Relaxed structures from a DFT study of Ce on W's site in WO3 (P21/c)

They can include metastable forms and reference structures, such as a clean host or a free molecule. Learned potentials proposed many of the starting structures, and made any amorphous part.

A periodic cell (CeO120W39, charge -1, atomic moments summing to 0.8 μB), relaxed in r2SCAN:
160
Lattice="5.0934 -10.3897 7.7434 -10.3788 -5.1948 -7.7494 5.4774 -10.3897 -7.7316" pbc="T T T"
Ce -3.685 -14.384 -13.739
O -1.055 -16.558 -11.564
O -3.728 -14.839 -11.49
O -6.465 -11.281 -11.535
W 1.554 -14.195 -9.968
O -2.567 -12.818 -9.997
O 0.019 -18.408 -9.927
O -2.574 -18.01 -9.94
W -3.745 -14.186 -9.856
O -5.268 -13.182 -9.944
O 0.02 -13.2 -9.933
O 0.461 -15.802 -9.45
O -4.852 -10.599 -9.45
O -2.236 -10.232 -9.457
W -1.067 -22.002 -9.382
O -2.233 -20.613 -9.399
W -1.057 -16.795 -9.404
W -6.371 -11.601 -9.401
W -1.052 -11.61 -9.416
O 0.462 -10.601 -9.377
O -7.54 -10.207 -9.367
O -4.86 -15.782 -9.29
O -2.221 -15.41 -9.342
O 1.524 -19.189 -7.786
O 1.516 -13.975 -7.817
O -3.757 -13.893 -7.785
O -3.789 -8.794 -7.827
O -6.322 -6.927 -7.752
O -1.125 -22.43 -7.679
O -1.084 -17.245 -7.701
O 4.123 -12.1 -7.723
O -6.402 -12.044 -7.7
O -1.167 -12.039 -7.718
O -7.839 -5.619 -6.275
O 4.885 -10.237 -6.179
O -0.115 -20.526 -6.061
W 1.443 -19.608 -6.079
O -2.665 -15.769 -6.108
O 2.599 -15.792 -6.061
O -0.075 -15.38 -6.073
W -3.834 -14.393 -6.078
W 1.458 -14.36 -6.102
O -2.707 -10.585 -6.05
O -5.384 -10.182 -6.079
O -0.145 -10.146 -6.107
W -3.866 -9.165 -6.106
W 1.427 -9.215 -6.077
O -5.327 -5 -6.055
O 2.609 -21.006 -6.034
O 5.202 -15.38 -6.048
O 2.464 -10.672 -5.992
O -2.31 -18.36 -5.577
O 2.98 -18.394 -5.555
O 2.943 -13.215 -5.56
O -4.923 -12.781 -5.553
O 0.347 -12.775 -5.621
O -2.304 -7.997 -5.578
O -4.872 -7.589 -5.598
O 0.368 -7.569 -5.573
W -1.256 -22.124 -5.488
O 0.391 -17.973 -5.542
W -1.13 -16.976 -5.55
W 4.106 -16.979 -5.535
O -2.33 -13.168 -5.519
O 5.665 -12.793 -5.528
W -6.438 -11.776 -5.527
W -1.178 -11.761 -5.549
W 4.132 -11.792 -5.509
O -7.544 -8.105 -5.5
O 2.948 -7.997 -5.529
W -6.484 -6.626 -5.537
W -1.164 -6.594 -5.536
O 3.185 -23.586 -5.409
O 0.331 -22.954 -5.396
O -3.912 -14.692 -3.994
O 1.418 -19.838 -3.932
O 1.388 -14.625 -3.935
O 6.684 -14.65 -3.896
O -3.895 -9.427 -3.932
O 1.357 -9.42 -3.914
O -3.891 -4.222 -3.942
O 4.184 -21.672 -3.816
O 4.072 -16.578 -3.821
O -1.233 -16.543 -3.845
O -6.493 -11.356 -3.819
O 4.088 -11.373 -3.796
O -1.14 -11.323 -3.849
O -1.22 -6.193 -3.821
O -2.689 -12.838 -2.438
O -0.168 -18.398 -2.255
W -3.862 -14.21 -2.28
W 1.358 -19.411 -2.227
W 6.653 -19.413 -2.195
O 5.125 -18.401 -2.157
O -2.775 -18.003 -2.2
O 2.518 -18.022 -2.196
O 7.815 -18.016 -2.193
W 1.366 -14.21 -2.228
W 6.639 -14.201 -2.198
O -5.434 -13.213 -2.212
O -0.156 -13.206 -2.186
O 5.12 -13.191 -2.183
O 2.521 -12.826 -2.215
W -3.942 -9.02 -2.224
W 1.346 -9.015 -2.205
O -0.177 -8.012 -2.159
O -2.772 -7.632 -2.192
O 2.506 -7.62 -2.195
W 1.354 -3.818 -2.21
O -0.168 -2.812 -2.211
O -2.767 -2.419 -2.244
O 8.149 -20.616 -1.688
W -1.235 -16.83 -1.685
W 4.041 -16.812 -1.664
O -5.015 -15.787 -1.662
O 0.26 -15.804 -1.702
O 5.55 -15.796 -1.669
O -2.43 -15.406 -1.654
O 2.863 -15.428 -1.711
W -1.252 -11.624 -1.691
O -5.029 -10.609 -1.679
O -2.443 -10.257 -1.725
O 2.843 -10.23 -1.7
W -1.263 -6.416 -1.672
O 0.255 -5.405 -1.69
O -2.427 -5.022 -1.711
W 4.031 -11.609 -1.645
O 0.252 -10.599 -1.648
O -3.994 -13.592 -0.359
O 1.336 -13.984 -0.069
O 6.57 -13.924 -0.058
O 1.372 -8.735 -0.055
O 6.642 -19.176 -0.038
O 3.965 -17.208 0.046
O -1.364 -12.062 0.01
O -1.326 -6.818 0.038
O 1.311 -3.559 -0.03
O 3.912 -12.063 0.052
O 7.669 -15.737 1.638
W 1.254 -14.382 1.646
O 5.018 -10.183 1.615
O -0.258 -10.129 1.597
W 1.269 -9.146 1.648
O 2.437 -15.766 1.686
O 5.012 -15.355 1.696
W 6.511 -14.329 1.652
O 2.413 -10.572 1.696
O 2.392 -5.434 1.67
W 1.259 -4.008 1.67
O 0.285 -12.705 2.124
O 2.813 -13.193 2.223
O 5.477 -12.741 2.189
W 3.913 -11.77 2.208
W -1.276 -11.744 2.217
O 2.789 -7.99 2.221
O 0.183 -7.567 2.162
O 6.518 -14.622 3.828
O 1.191 -9.43 3.825
O 3.9 -11.328 3.909
W 3.86 -11.611 6.075

A periodic cell (CeO120W39, charge +1, atomic moments summing to 0.8 μB), relaxed in r2SCAN with forces of up to 0.11 eV/Å left:
160
Lattice="5.0934 -10.3897 7.7434 -10.3788 -5.1948 -7.7494 5.4774 -10.3897 -7.7316" pbc="T T T"
Ce -3.664 -14.503 -13.342
O -1.037 -16.525 -11.547
O -6.374 -11.25 -11.533
O -3.731 -15.008 -11.278
O -2.566 -12.822 -9.959
O 0.035 -18.387 -9.932
O -2.577 -17.975 -9.928
W 1.528 -14.213 -9.938
O -5.254 -13.167 -9.925
O 0.023 -13.188 -9.906
W -3.753 -14.144 -9.696
W -1.064 -21.962 -9.42
O -2.233 -20.578 -9.447
W -1.069 -16.796 -9.356
O 0.469 -15.796 -9.396
W -6.376 -11.55 -9.395
W -1.035 -11.57 -9.403
O -4.841 -10.57 -9.421
O -7.534 -10.174 -9.375
O -2.232 -10.216 -9.449
O -4.905 -15.769 -9.168
O -2.2 -15.405 -9.224
O 1.544 -19.145 -7.783
O 1.523 -13.962 -7.765
O -3.757 -8.753 -7.812
O -1.096 -22.37 -7.712
O -1.09 -17.311 -7.674
O -3.78 -13.845 -7.745
O -6.411 -12.012 -7.695
O -1.123 -12.003 -7.7
O 4.149 -11.96 -7.677
O -6.359 -6.918 -7.731
O -0.05 -24.881 -7.47
O -0.162 -15.39 -6.151
O -7.826 -5.558 -6.238
O -0.086 -20.485 -6.063
W 1.484 -19.551 -6.076
O -2.708 -15.796 -6.128
W 1.351 -14.431 -6.079
O -2.611 -10.537 -6.058
O -5.342 -10.182 -6.106
O 0.091 -10.243 -6.063
W -3.836 -9.153 -6.103
W 1.466 -9.075 -6.069
O -5.319 -5 -6.059
O 2.618 -20.97 -6.03
O 2.547 -15.801 -6.033
O 5.164 -15.275 -6.029
W -3.849 -14.419 -6.035
O 2.88 -10.452 -6.043
O 5.679 -12.509 -5.669
O -2.306 -13.175 -5.564
O 0.372 -12.803 -5.563
W -6.428 -11.755 -5.551
O -2.288 -7.98 -5.555
O -4.865 -7.586 -5.581
O 0.388 -7.581 -5.626
W -1.203 -6.543 -5.553
O 3.14 -23.559 -5.528
W -1.172 -22.055 -5.493
O -2.325 -18.378 -5.515
O 2.996 -18.356 -5.542
O 0.392 -17.945 -5.509
W -1.158 -17.011 -5.526
W 4.129 -16.93 -5.531
O -4.932 -12.774 -5.523
W 3.956 -11.892 -5.502
W -1.17 -11.781 -5.544
O -7.567 -8.045 -5.483
O 2.998 -7.908 -5.527
W -6.455 -6.61 -5.513
O 0.384 -22.982 -5.431
O 2.956 -13.32 -5.397
O -3.823 -14.648 -4.01
O 1.416 -19.815 -3.925
O 1.298 -14.668 -3.927
O 6.625 -14.529 -3.922
O -6.508 -11.297 -3.858
O -3.872 -9.415 -3.943
O 1.443 -9.393 -3.932
O -3.907 -4.212 -3.914
O 4.144 -21.713 -3.808
O -1.252 -16.505 -3.845
O 4.083 -16.539 -3.819
O -1.217 -11.376 -3.834
O 4.095 -11.35 -3.82
O -1.172 -6.168 -3.842
W -3.959 -14.222 -2.3
O -5.461 -13.195 -2.3
W 1.345 -19.372 -2.226
W 6.647 -19.363 -2.217
O -0.169 -18.365 -2.239
O 5.124 -18.37 -2.163
O -2.791 -17.993 -2.221
O 2.526 -17.998 -2.204
O 7.808 -17.975 -2.208
W 1.322 -14.203 -2.228
W 6.627 -14.168 -2.2
O -0.198 -13.192 -2.176
O 2.488 -12.826 -2.247
W -3.926 -8.993 -2.238
W 1.37 -8.987 -2.221
O -0.157 -7.991 -2.186
O -2.75 -7.608 -2.209
O 2.53 -7.59 -2.199
W 1.32 -3.794 -2.215
O -0.21 -2.823 -2.186
O -2.783 -2.41 -2.175
O 5.109 -13.158 -2.15
O -2.803 -12.85 -2.122
O -5.028 -15.844 -1.862
O 8.152 -20.579 -1.708
W -1.283 -16.797 -1.656
W 4.023 -16.776 -1.669
O 0.224 -15.778 -1.666
O 5.543 -15.759 -1.683
O 2.841 -15.404 -1.707
W -1.244 -11.59 -1.661
O -5.012 -10.591 -1.714
O 0.257 -10.576 -1.704
O -2.43 -10.222 -1.709
O 2.832 -10.215 -1.694
W -1.25 -6.403 -1.663
O 0.274 -5.401 -1.674
O -2.407 -5.007 -1.719
O 5.569 -20.962 -1.649
O -2.486 -15.411 -1.619
W 4.014 -11.6 -1.619
O -4.331 -14.086 -0.139
O 1.328 -13.966 -0.055
O 6.597 -13.916 -0.051
O 1.353 -8.725 -0.062
O 6.669 -19.135 -0.042
O 3.957 -17.185 0.039
O -1.323 -6.787 0.049
O 1.307 -3.52 -0.042
O 3.838 -12.081 0.065
O -1.284 -11.974 0.052
O 5.005 -10.173 1.641
W 1.277 -9.124 1.645
O 2.433 -15.765 1.715
O 7.693 -15.716 1.662
O 5.016 -15.361 1.66
W 1.231 -14.347 1.655
W 6.509 -14.336 1.653
O 2.407 -10.556 1.685
O -0.26 -10.107 1.655
O 2.361 -5.358 1.664
W 1.255 -3.937 1.663
O 0.19 -7.517 2.149
O 2.802 -13.219 2.228
O 0.271 -12.71 2.155
O 5.46 -12.735 2.166
W 3.885 -11.791 2.196
W -1.287 -11.717 2.21
O 2.775 -7.949 2.2
O 6.469 -14.611 3.824
O 1.198 -9.388 3.809
O 3.831 -11.365 3.896
W 3.799 -11.604 6.061

A periodic cell (CeO48W15), relaxed in r2SCAN with forces of up to 0.28 eV/Å left:
64
Lattice="0 -10.3897 0 10.5708 0 0.0118 5.0934 -5.1948 7.7434" pbc="T T T"
O 9.445 -6.914 0.033
O 6.597 -3.456 0.045
O 9.215 -1.663 0.035
O 3.885 -6.827 0.053
O 3.999 -1.622 0.063
O 2.258 -10.691 1.588
O 9.988 -10.169 1.6
O 10.247 -4.952 1.572
W 1.238 -4.019 1.638
O 4.861 -10.097 1.737
W 6.47 -9.252 1.664
Ce 11.582 -8.828 1.747
O 2.363 -5.434 1.725
O 7.562 -5.371 1.696
O 4.959 -4.865 1.67
O 7.53 -10.687 1.757
W 8.929 -6.46 1.789
W 6.351 -3.668 1.792
O 8.06 -8.018 2.007
O 5.546 -7.501 2.129
O 10.77 -2.384 2.142
W 9.252 -11.771 2.223
W 3.638 -11.63 2.157
W 4.017 -6.532 2.234
O 2.8 -2.845 2.177
O 8.055 -2.818 2.249
O 5.402 -2.206 2.22
O 2.925 -7.961 2.343
O 10.43 -7.135 2.997
O 9.422 -6.322 3.729
O 6.51 -9.347 3.797
O 6.423 -4.199 3.804
O 11.754 -4.183 3.818
O 9.266 -11.359 3.938
O 3.676 -11.299 3.936
O 3.99 -6.101 3.941
O 11.828 -9.582 4.004
O 7.656 -12.804 5.419
O 4.907 -13.227 5.469
W 6.483 -8.964 5.519
O 7.641 -7.576 5.518
O 12.915 -7.627 5.543
W 11.725 -3.816 5.545
O 10.189 -13.236 5.61
O 12.864 -12.793 5.628
O 4.938 -8.019 5.572
W 6.691 -3.933 5.587
W 11.942 -9.145 5.698
O 10.227 -8.111 5.662
O 8.097 -5.083 5.818
W 3.991 -11.759 5.863
O 5.377 -10.626 5.925
O 7.956 -10.21 6.008
O 10.701 -5.477 6.011
O 13.258 -5.004 6.033
W 9.134 -11.6 6.095
W 9.299 -6.609 6.082
W 14.436 -6.388 6.09
O 5.398 -5.436 6.089
O 10.651 -10.63 6.209
O 13.295 -10.255 6.236
O 6.406 -13.861 7.429
O 11.63 -14.089 7.681
O 6.454 -8.806 7.665

A periodic cell (CeO120W39, charge +2), relaxed in r2SCAN with forces of up to 0.16 eV/Å left:
160
Lattice="5.0934 -10.3897 7.7434 -10.3788 -5.1948 -7.7494 5.4774 -10.3897 -7.7316" pbc="T T T"
Ce -3.582 -14.4 -13.957
O -3.759 -14.665 -11.688
O -1.04 -16.574 -11.573
O -6.363 -11.359 -11.594
W -3.746 -14.187 -9.995
W 1.546 -14.199 -9.958
O -5.264 -13.172 -9.961
O -2.56 -12.814 -10.019
O 0.025 -18.387 -9.906
O -2.571 -18.01 -9.931
O 0.035 -13.188 -9.932
O -2.244 -15.398 -9.461
O -4.838 -10.579 -9.476
O -2.243 -10.216 -9.476
W -1.07 -21.989 -9.395
O -2.229 -20.612 -9.421
W -1.067 -16.784 -9.416
O -4.84 -15.766 -9.409
O 0.456 -15.782 -9.448
W -6.351 -11.594 -9.419
W -1.067 -11.595 -9.423
O -7.52 -10.2 -9.449
O -3.789 -13.873 -7.863
O 1.469 -19.155 -7.756
O 1.527 -13.973 -7.793
O -3.794 -8.792 -7.818
O -1.105 -22.351 -7.659
O -1.134 -17.159 -7.699
O 4.114 -12.083 -7.699
O -6.404 -11.991 -7.71
O -1.147 -11.996 -7.717
O -6.295 -6.922 -7.725
O 1.45 -22.147 -6.658
O -7.847 -5.633 -6.271
W -3.949 -14.223 -6.161
O 4.994 -10.215 -6.184
O -2.747 -15.737 -6.103
W 1.448 -14.335 -6.078
W -3.851 -9.173 -6.1
W 1.433 -9.204 -6.068
O 2.348 -21.234 -6.049
O -0.218 -20.36 -6.007
W 1.245 -19.314 -6.02
O 2.578 -15.808 -6.028
O 5.196 -15.376 -6.036
O -0.097 -15.315 -6.049
O -2.697 -10.589 -6.048
O 2.516 -10.646 -6.014
O -5.381 -10.162 -6.048
O -0.122 -10.144 -6.032
O -5.312 -4.995 -6.045
O 0.584 -22.702 -5.612
W -1.388 -21.998 -5.584
O 3.015 -18.475 -5.594
O -2.283 -18.355 -5.577
O 0.377 -17.796 -5.574
W -1.341 -16.796 -5.56
O -2.314 -13.195 -5.605
O 2.97 -13.2 -5.552
O -4.908 -12.713 -5.609
O 0.366 -12.742 -5.594
O -2.254 -8.014 -5.585
O 3.065 -8.012 -5.584
O -4.835 -7.576 -5.57
O 0.443 -7.535 -5.564
O 3.261 -23.662 -5.478
W 4.064 -16.971 -5.549
O 5.675 -12.771 -5.533
W -1.186 -11.772 -5.535
W 4.119 -11.752 -5.514
W -6.531 -11.716 -5.548
O -7.529 -8.108 -5.519
W -6.447 -6.657 -5.532
W -1.13 -6.612 -5.533
O 1.414 -19.764 -3.955
O -3.902 -14.655 -4.024
O 1.394 -14.594 -3.916
O 6.679 -14.622 -3.903
O -3.866 -9.401 -3.92
O 1.407 -9.39 -3.924
O -3.857 -4.225 -3.931
O 4.15 -21.695 -3.836
O 4.037 -16.604 -3.836
O -1.329 -16.463 -3.837
O -6.508 -11.406 -3.82
O -1.262 -11.428 -3.811
O 4.077 -11.341 -3.81
O -1.206 -6.201 -3.825
O -0.166 -18.353 -2.253
W -3.932 -14.296 -2.33
W 1.347 -19.381 -2.228
W 6.631 -19.401 -2.196
O 5.125 -18.383 -2.164
O -2.769 -17.99 -2.175
O 2.52 -18.007 -2.165
O 7.831 -18.028 -2.156
W 1.36 -14.187 -2.209
W 6.627 -14.187 -2.203
O -0.171 -13.193 -2.162
O 5.118 -13.177 -2.177
O 2.521 -12.8 -2.19
W -3.935 -9.005 -2.214
W 1.353 -8.992 -2.214
O -0.169 -7.998 -2.168
O -2.762 -7.624 -2.163
O 2.511 -7.603 -2.183
W 1.355 -3.803 -2.21
O -0.151 -2.77 -2.181
O -2.753 -2.413 -2.217
O -5.398 -13.245 -2.063
O -2.794 -12.905 -2.063
O 5.554 -20.986 -1.677
O 8.147 -20.614 -1.673
W 4.034 -16.793 -1.651
O 0.228 -15.766 -1.698
O 5.545 -15.783 -1.693
O 2.853 -15.417 -1.692
W 4.026 -11.581 -1.651
O -5.028 -10.609 -1.72
O 0.242 -10.593 -1.699
O -2.448 -10.251 -1.678
O 2.847 -10.204 -1.683
W -1.256 -6.4 -1.668
O 0.265 -5.386 -1.705
O -2.418 -5.013 -1.701
W -1.254 -16.809 -1.647
O -5.007 -15.746 -1.558
W -1.252 -11.613 -1.647
O -2.495 -15.408 -1.529
O 6.603 -19.184 -0.032
O 1.351 -13.973 -0.036
O 6.582 -13.931 -0.044
O 1.319 -8.754 -0.046
O -1.308 -6.799 0.045
O 1.312 -3.574 -0.024
O 4.004 -17.192 0.058
O -1.277 -12.003 0.08
O 3.944 -11.997 0.056
O -0.339 -10.102 1.638
O 4.983 -10.107 1.602
O 2.463 -15.793 1.683
O 7.598 -15.756 1.722
O 5.009 -15.306 1.712
W 1.291 -14.422 1.665
W 6.415 -14.184 1.683
O 2.356 -10.579 1.722
W 1.196 -9.1 1.664
O 2.374 -5.426 1.715
W 1.207 -3.952 1.684
O 5.495 -12.642 2.138
O 2.865 -13.191 2.233
O 0.369 -12.704 2.21
W -1.185 -11.811 2.219
W 3.826 -11.688 2.204
O 2.804 -8.008 2.169
O 0.192 -7.539 2.159
O 6.493 -14.547 3.813
O 1.195 -9.396 3.818
O 3.916 -11.293 3.914
W 3.82 -11.62 6.1

A periodic cell (CeO48W15, charge +2), relaxed in r2SCAN with forces of up to 0.37 eV/Å left:
64
Lattice="0 -10.3897 0 10.5708 0 0.0118 5.0934 -5.1948 7.7434" pbc="T T T"
O 2.978 -9.758 0.041
O 9.158 -1.661 0.034
O 9.494 -6.916 0.06
O 3.949 -6.77 0.091
O 2.502 -10.706 1.033
O 7.655 -5.324 1.461
O 10.055 -10.173 1.602
O 4.987 -4.866 1.631
W 6.544 -3.899 1.551
O 7.582 -10.564 1.722
W 6.502 -9.138 1.675
Ce 1.093 -8.927 1.658
O 2.376 -5.317 1.732
W 1.204 -3.944 1.665
O 4.943 -10.119 1.753
O 10.214 -4.896 1.779
O 2.71 -2.665 2.076
W 3.979 -11.762 2.206
O 8.025 -7.904 2.154
O 5.482 -7.47 2.198
O 7.992 -2.772 2.163
O 10.694 -2.328 2.211
W 9.175 -11.738 2.252
O 2.863 -7.888 2.28
W 3.987 -6.455 2.256
W 9.07 -6.431 2.331
O 5.454 -2.37 2.33
O 10.632 -7.296 2.589
O 6.497 -9.319 3.831
O 6.561 -4.369 3.757
O 11.798 -4.111 3.841
O 3.733 -11.317 3.889
O 11.897 -9.665 3.879
O 9.068 -11.379 3.968
O 3.967 -6.016 3.967
O 8.803 -5.979 4.012
O 4.911 -13.215 5.397
O 10.27 -8.038 5.369
W 6.369 -3.882 5.405
W 11.865 -9.112 5.543
W 6.401 -8.986 5.549
O 12.94 -7.672 5.451
O 10.165 -13.159 5.561
O 4.934 -7.918 5.559
O 7.622 -7.611 5.647
W 11.673 -3.773 5.555
O 12.893 -12.804 5.667
O 7.543 -12.962 5.769
O 10.549 -5.379 5.947
O 5.315 -10.589 5.954
W 9.27 -6.656 6.036
W 14.428 -11.662 6.116
W 9.092 -11.582 6.126
O 10.585 -10.553 6.108
O 7.873 -10.252 6.059
W 14.36 -6.379 6.108
O 13.133 -5.065 6.074
O 13.241 -10.256 6.231
O 5.297 -5.258 6.255
O 7.817 -5.109 6.451
O 11.636 -8.607 7.611
O 11.601 -13.977 7.696
O 6.302 -8.805 7.682
O 9.356 -6.994 7.735

A periodic cell (CeO120W39, charge +2), relaxed in r2SCAN with forces of up to 0.11 eV/Å left:
160
Lattice="5.0934 -10.3897 7.7434 -10.3788 -5.1948 -7.7494 5.4774 -10.3897 -7.7316" pbc="T T T"
Ce -3.776 -14.183 -13.844
O -1.059 -16.507 -11.649
O -3.675 -14.757 -11.643
O -6.507 -11.247 -11.545
O 0.053 -18.39 -9.995
W 1.632 -14.286 -9.966
W -3.745 -14.194 -9.966
O -5.243 -13.167 -10.012
O 0.066 -13.245 -9.964
O -2.538 -12.837 -9.977
O -2.544 -18.014 -9.936
O 0.485 -15.806 -9.489
O -4.82 -10.604 -9.474
W -1.075 -21.97 -9.395
W -1.054 -16.804 -9.426
O -4.833 -15.775 -9.397
O -2.216 -15.421 -9.423
W -0.936 -11.741 -9.417
W -6.351 -11.579 -9.401
O 0.489 -10.627 -9.419
O -2.169 -10.278 -9.409
O -7.519 -10.191 -9.361
O -2.229 -20.6 -9.347
O -3.786 -13.913 -7.855
O 1.501 -19.169 -7.803
O 1.513 -13.962 -7.81
O -3.77 -8.782 -7.82
O -6.121 -7.047 -7.759
O -1.021 -22.461 -7.7
O -1.051 -17.211 -7.722
O -1.047 -12.086 -7.708
O 4.114 -12.114 -7.71
O -6.353 -12.016 -7.703
O -7.811 -5.532 -6.743
W -3.807 -14.368 -6.159
O 5.005 -10.25 -6.21
O 2.615 -20.989 -6.076
W 1.458 -19.586 -6.096
O -2.659 -15.758 -6.148
O 2.625 -15.777 -6.09
W 1.486 -14.37 -6.1
O -2.656 -10.61 -6.127
W -3.772 -9.205 -6.11
W 1.44 -9.201 -6.065
O -0.113 -20.48 -6.036
O -0.067 -15.361 -6.049
O 5.235 -15.375 -6.035
O 2.527 -10.622 -6.036
O -5.327 -10.171 -6.047
O -0.121 -10.167 -5.997
O 2.984 -18.366 -5.575
O -2.303 -18.332 -5.607
O -2.316 -13.183 -5.615
O -2.299 -7.974 -5.604
O 2.954 -7.957 -5.562
O -7.619 -7.879 -5.638
W -6.328 -6.603 -5.596
O 3.144 -23.579 -5.532
W -1.299 -22.051 -5.496
O 0.386 -17.954 -5.499
W 4.135 -16.969 -5.525
W -1.119 -16.947 -5.528
O 2.942 -13.186 -5.547
O -4.903 -12.787 -5.536
O 0.371 -12.781 -5.536
O 5.639 -12.794 -5.504
W -6.402 -11.751 -5.528
W -1.14 -11.795 -5.515
W 4.134 -11.782 -5.503
O -4.858 -7.607 -5.481
O 0.372 -7.564 -5.544
W -1.137 -6.567 -5.542
O 0.34 -22.869 -5.377
O -3.778 -14.721 -3.983
O 1.537 -19.886 -3.931
O 1.422 -14.629 -3.927
O 6.759 -14.617 -3.914
O -3.797 -9.447 -3.935
O 1.438 -9.415 -3.908
O -3.811 -4.258 -3.943
O 4.123 -21.711 -3.804
O 4.062 -16.555 -3.819
O -1.267 -16.519 -3.814
O -1.299 -11.453 -3.796
O -6.506 -11.346 -3.819
O 4.067 -11.326 -3.807
O -1.232 -6.173 -3.832
O -0.087 -18.484 -2.319
W -4.012 -14.289 -2.319
O -5.445 -13.226 -2.282
W 1.566 -19.547 -2.218
W 6.645 -19.387 -2.193
O 5.125 -18.394 -2.177
O -2.728 -17.983 -2.178
O 2.554 -18.037 -2.194
O 7.821 -18.006 -2.154
W 1.36 -14.194 -2.231
W 6.64 -14.186 -2.217
O -0.182 -13.214 -2.204
O 5.13 -13.18 -2.24
O 2.523 -12.812 -2.205
W -3.916 -9.019 -2.236
W 1.39 -9.018 -2.2
O -0.143 -8.003 -2.191
O -2.731 -7.638 -2.171
O 2.537 -7.62 -2.166
W 1.37 -3.799 -2.214
O -0.118 -2.742 -2.221
O -2.739 -2.424 -2.229
O -2.819 -13 -1.891
W -1.04 -17.076 -1.728
W 4.042 -16.783 -1.665
O 0.24 -15.8 -1.727
O 5.559 -15.779 -1.701
O 2.843 -15.423 -1.682
W 4.043 -11.606 -1.655
O -5.02 -10.605 -1.726
O 0.247 -10.601 -1.712
O -2.449 -10.29 -1.681
O 2.856 -10.227 -1.657
W -1.206 -6.453 -1.674
O 0.273 -5.382 -1.73
O -2.393 -5.029 -1.685
O 8.15 -20.614 -1.648
W -1.237 -11.631 -1.64
O -5.021 -15.706 -1.51
O -2.504 -15.528 -1.312
O 1.325 -13.932 -0.066
O 6.537 -13.884 -0.071
O 1.33 -8.744 -0.054
O 1.279 -3.549 -0.056
O 6.578 -19.181 -0.032
O 4.007 -17.188 0.043
O -2.241 -14.981 0.008
O 3.987 -12.041 0.044
O -1.253 -6.819 0.037
O -1.219 -11.993 0.078
O 2.452 -15.735 1.649
O 7.685 -15.704 1.581
W 1.3 -14.339 1.64
W 6.511 -14.274 1.637
O 5.032 -10.159 1.646
W 1.269 -3.974 1.647
O -0.228 -15.361 1.669
O 5.033 -15.336 1.71
O 2.439 -10.545 1.687
O -0.243 -10.119 1.683
W 1.289 -9.125 1.658
O 2.468 -5.332 1.667
O 2.818 -13.145 2.205
O 0.268 -12.728 2.211
O 5.485 -12.722 2.208
W -1.259 -11.727 2.221
W 3.938 -11.718 2.226
O 2.789 -7.938 2.177
O 0.196 -7.561 2.198
O 6.559 -14.59 3.825
O 1.247 -9.404 3.834
O 3.926 -11.287 3.932
W 3.802 -11.633 6.096

A periodic cell (CeO48W15, charge +2), relaxed in r2SCAN with forces of up to 0.35 eV/Å left:
64
Lattice="0 -10.3897 0 10.5708 0 0.0118 5.0934 -5.1948 7.7434" pbc="T T T"
O 3.873 -6.911 0.022
O 9.225 -1.794 0.026
O 4.113 -1.732 0.05
O 9.234 -6.703 0.121
O 9.433 -10.06 1.508
O 4.913 -4.977 1.534
O 2.643 -10.635 1.559
O 8.014 -10.434 1.56
Ce 1.091 -9.227 1.618
O 7.634 -5.349 1.625
W 6.417 -3.993 1.577
O 5.264 -10.26 1.734
W 6.486 -8.937 1.697
O 2.318 -5.413 1.666
W 1.253 -3.914 1.656
O 10.249 -4.83 1.763
O 5.439 -7.506 2.129
O 10.878 -2.208 2.116
W 3.955 -11.788 2.241
O 8.054 -7.898 2.244
W 3.789 -6.514 2.195
O 8.04 -2.891 2.244
O 2.84 -2.84 2.193
O 5.519 -2.421 2.209
W 9.192 -1.555 2.241
O 2.815 -7.995 2.25
O 10.702 -7.392 2.284
W 9.161 -6.433 2.279
O 6.59 -9.403 3.795
O 6.394 -4.381 3.776
O 11.821 -4.194 3.836
O 9.204 -11.434 3.913
O 11.701 -9.65 3.874
O 3.872 -6.107 3.891
O 3.926 -11.444 3.971
O 9.049 -6.022 3.982
O 7.67 -12.925 5.356
O 12.878 -7.665 5.432
W 6.478 -9.031 5.509
W 11.729 -9.035 5.532
O 4.917 -8.059 5.487
O 10.18 -8.024 5.454
W 6.653 -3.998 5.463
O 10.283 -13.207 5.591
O 13.014 -12.852 5.574
O 7.605 -7.616 5.604
W 11.805 -3.837 5.554
O 4.994 -13.367 6.038
O 5.348 -10.608 6.038
O 7.917 -10.302 6.011
W 9.14 -11.654 6.08
O 13.221 -10.191 6.119
W 9.211 -6.512 6.104
W 14.439 -6.49 6.088
O 5.366 -5.492 6.103
O 10.632 -5.406 6.065
O 13.222 -5.105 6.079
W 14.377 -11.548 6.154
O 10.6 -10.601 6.151
O 7.945 -5.057 6.229
O 5.877 -13.541 7.215
O 11.644 -8.692 7.632
O 11.732 -13.901 7.71
O 6.403 -8.783 7.683
